Calculations on orthorhombic Ti2LaKO6 (space group Amm2, #38) (uniaxial [100] strain of +2%) with PET-OMAD-S (machine-learned potential) yield a volume of 12.1 Å³ per atom. With DFT-LDA, we obtain for trigonal Ge2In2O5 (space group P-3m1, #164) a volume of 12.9 Å³ per atom. Calculations on VN (space group P63/mmc) (-3% biaxial strain in the (0001) plane) with DFT-LDA yield a volume of 7.9 Å³ per atom. Measurements on unstrained VN (Fm-3m) find a volume of 8.77 Å³/atom (diffraction). With GGA-PBEsol, we obtain for elpasolite BiAgCs2Cl6 a volume of 30.4 Å³ per atom. Experimentally, it has a volume of 31.43 Å³/atom (293 K, diffraction). With MEAM (force field), we obtain for MnCo6 (space group Cmcm) a volume of 11.4 Å³ per atom. Calculations on tetragonal Hg5S2Se2Te (space group I-4m2, #119) with PBE+D3(BJ) yield a volume of 29.4 Å³ per atom. With GGA-PBE, we obtain for Pb2ZrTiO6 (space group Pmm2) a volume of 14.4 Å³ per atom. Calculations on ZrTiGe2S8 (space group Immm) with MACE-MPA-0 (machine-learned potential) yield a volume of 20.6 Å³ per atom. Calculations on tetragonal Pb3STe2 (space group I4/mmm, #139) ((001) plane strained biaxially by +1.6%) with GGA-PBE yield a volume of 33.8 Å³ per atom. With GGA-PBEsol, we obtain for rhombohedral HgMgS2 (space group R3m, #160) ((0001) plane strained biaxially by -1.5%) a volume of 23.6 Å³ per atom. With SevenNet-0 (machine-learned potential), we obtain for Cd3HgTe4 (space group P-43m) (at 2 GPa) a volume of 34.8 Å³ per atom. With PET-OMat-S (machine-learned potential), we obtain for orthorhombic GeSi2 (space group Imma, #74) (at 6 gigapascals) a volume of 20.0 Å³ per atom. Calculations on TaNb2AsO10 (space group Pm) with RPBE yield a volume of 15.9 Å³ per atom. With GGA-PBEsol, we obtain for magnesite (MgCO3) (space group R-3c, #167) (at 5 gigapascals) a volume of 8.9 Å³ per atom. When MgCO3 (R-3c) at ambient pressure is measured, the volume is 9.30 Å³/atom (diffraction). Calculations on InGa3TeSe3 (space group P3m1) with PET-OMat-S+D3(BJ) (machine-learned potential) yield a volume of 27.0 Å³ per atom. With GGA-PBE, we obtain for hexagonal NbTaC2 (space group P-6, #174) (at 2.5 gigapascals) a volume of 12.1 Å³ per atom.